Computed values

compound  symmetry  case  theory  remark  result  measured
cubic CrN  -  -  PBEsol  not the ground state  volume 8.3 Å³ per atom  volume = 8.92 Å³/atom (diffraction)
V8N5  Cmmm  -  optB86b-vdW  -  density of states within about 0.4 eV of the Fermi level 0.777 states/eV per atom  -
Ta2NbVO10  #6  ε_[001] = +0.75%, uniaxial  HSEsol  -  calculated band gap 2.91 eV  -
MgCu2-type LuAl2  -  -  PET-OMat-S (machine-learned potential)  -  lowest optical phonon at the zone centre (negative if imaginary) 107.9 cm⁻¹  -
Pt2Ni2GeSi3  #6  (100)-plane biaxial strain: +1.6%  WC  -  density of states within about 0.2 eV of the Fermi level 0.376 states/eV per atom  -
Zn3S2Se  Imm2  -1% biaxial strain in the (010) plane  PBE+D3(BJ)  -  calculated band gap 1.82 eV  -
GaAs  #166  -  LAK  -  volume 24.4 Å³ per atom  GaAs (F-43m): volume = 22.59 Å³/atom (diffraction)
TaAs2  P6222  -  PBE  -  density of states within about 0.2 eV of the Fermi level 0.546 states/eV per atom  -
Al4SeS3  P3m1  -  PET-OMAD-S+D3(BJ) (machine-learned potential)  -  volume 21.2 Å³ per atom  -
La2MgO4  #139  -  PBEsol  -  calculated band gap 2.73 eV  -
Ca3CdO4  Cmmm  -0.5% uniaxial strain along [100]  PET-OMAD-S (machine-learned potential)  without LO-TO splitting  top optical phonon 458 cm⁻¹  -
HfWGe2Si2  #5  -  PET-OMat-S (machine-learned potential)  -  lowest optical phonon at the zone centre (negative if imaginary) 100.6 cm⁻¹  -
LiC  #71  -  SCAN  doubtful; without LO-TO splitting  top optical phonon 1943 cm⁻¹  highest zone-centre phonon = 1872 cm⁻¹ (powder, Raman at room temperature)
MgAg3  Pm-3m  on the lattice of MgPd3  PBE  -  elastic constant C44 75.64 GPa; Poisson's ratio (Hill average) 0.360; longitudinal speed of sound in a polycrystal 4.841 km/s; transverse speed of sound in a polycrystal 2.262 km/s; elastic Debye temperature 301.8 K  -
InTaN2F2  #115  -  PBE  -  density 8.381 g/cm³; mean distance to the nearest neighbour 2.098 Å; lattice constant a 3.630 Å; lattice constant c 5.439 Å; mean distance from the In site to its 4 nearest neighbours 2.131 Å  -
Gd2O3  P-4m2  -  AM05+U  -  volume 16.2 Å³ per atom  Gd2O3 (Ia-3): volume = 15.80 Å³/atom (293 K, diffraction)
CaGa2  #194  (0001)-plane biaxial strain: +2%  PBEsol  without LO-TO splitting  top optical phonon 236 cm⁻¹  -
Pd  -  -  optB86b-vdW  -  volume 14.9 Å³ per atom  volume = 14.75 Å³/atom (diffraction)
Mg4SnSiO8  F-43m  -  MACE-MPA-0+D3(BJ) (machine-learned potential)  -  shear modulus (Hill average) 84.78 GPa; Young's modulus (Hill average) 217.3 GPa; elastic constant C11 254.5 GPa; elastic constant C12 121.6 GPa; elastic constant C44 99.82 GPa; Poisson's ratio (Hill average) 0.282  -
Mn3Fe3Sn2  #187  (0001)-plane biaxial strain: +3%  LDA  doubtful: the cell may not be fully relaxed  net moment 2.05 μB per atom  -
Cs2SiF6  Fm-3m  -  HSE06@PBE  -  calculated band gap 9.38 eV  -
Co3O4  #227  -  PET-OMat-S (machine-learned potential)  -  volume 9.6 Å³ per atom  volume = 9.43 Å³/atom (301 K, diffraction)
Si clathrate VIII  -  ε_[001] = +2.4%, uniaxial  PBE  -  calculated smallest direct gap 1.317 eV  unstrained Si (Fd-3m): smallest direct gap = 3.5 eV (approximate value)
vacancy-ordered double perovskite Cs2SnCl6  -  (110)-plane biaxial strain: -2%  PBE  -  lowest optical phonon at the zone centre (negative if imaginary) 30.48 cm⁻¹  -
Hf3Ti2CN4  #160  -  PBE  -  energy of formation -1.57 eV per atom  -
MnCoAgSn  #216  ε_[111] = -0.8%, uniaxial  LDA  -  lattice constant a 6.139 Å; density 9.773 g/cm³; mean distance to the nearest neighbour 2.628 Å; shortest distance from Mn to its first shell of neighbours 2.610 Å; longest distance from Mn to its first shell of neighbours 2.675 Å; mean transverse strain 0.281 %  -
Ni2Co21B6  Fm-3m  -  PBE  -  density of states within about 0.4 eV of the Fermi level 1.177 states/eV per atom; spin polarisation near the Fermi level -59.65 %; largest spin moment on one atom 1.618 μB  -
PtPdS4  -  sheet, biaxial in-plane strain ε = -1.5%  PBE0@PBE  -  calculated band gap 2.45 eV  -
MnSe  #194  ε_[0001] = +1%, uniaxial  LDA  -  largest spin moment on one atom 3.683 μB  -
CsHgBr3  #221  ε_[111] = -2%, uniaxial  r²SCAN  -  energy relative to the unstrained cell 1.150 meV/atom; uniaxial stress, positive in tension -0.508 GPa  -
HfTi2NbN4  #10  P = 4 GPa  PBEsol  -  density of states within about 0.2 eV of the Fermi level 0.405 states/eV per atom  -
Mg4OSe3  #160  -  MACE-MPA-0 (machine-learned potential)  -  volume 23.3 Å³ per atom  -